formula, space group, system, experimental value, functional, result
cubic BaSrTi2O6 (BST50), "Fm-3m, no. 225", "ε_[111] = +1.5%, uniaxial", -, PBEsol, unit-cell edge length a 7.886 Å; D_calc 5.644 g/cm3; average nearest-neighbor distance 2.131 Å; shortest Ba–X distance (X in the first shell) 2.771 Å; maximum distance from Ba to its first-shell neighbors 2.805 Å; ⟨ε⊥⟩ -0.337 %
trigonal ordered MgCl1.5Br0.5, "P3m1, no. 156", -, -, PET-OMat-S+D3(BJ) (machine-learned potential), Hill-averaged shear modulus GH 14.42 GPa; Hill-averaged Young's modulus 36.63 GPa; c11 72.48 GPa; c12 22.84 GPa; c13 10.76 GPa; c33 30.56 GPa
β-gallium(II) sulfide, "P63/mmc, no. 194", -, smallest direct gap = 3.05 eV, HSE06@PBE, calculated minimum direct band gap 2.542 eV
rhombohedral ScBiAl2O6, "R3, no. 146", "ε_[0001] = -0.8%, uniaxial", -, MACE-MPA-0 (machine-learned potential), energy difference ΔE with respect to the unstrained lattice 0.421 meV/atom; uniaxial stress (tension positive) -1.576 GPa
orthorhombic NiB (nickel monoboride), "Pnma, no. 62", -, -, PBE, electronic DOS g(EF) 0.389 states/eV per atom
CSi3, P3m1, "+1% biaxial strain in the (0001) plane, other dimensions held", -, PBEsol, density of states within about 0.2 eV of the Fermi energy 0.185 states/eV per atom; energy difference ΔE with respect to the unstrained lattice 1.649 meV/atom; avg. in-plane stress (+ = tension) 2.343 GPa
monoclinic ordered CdSe0.25Te0.75, "Cm, no. 8", (100) plane strained biaxially by -1.2%, -, PW91, me* 0.05 m_0
tetragonal Mn2FeCo, "P4mm, no. 99", -, -, PBEsol, magnetic moment 1.7 μ_B/atom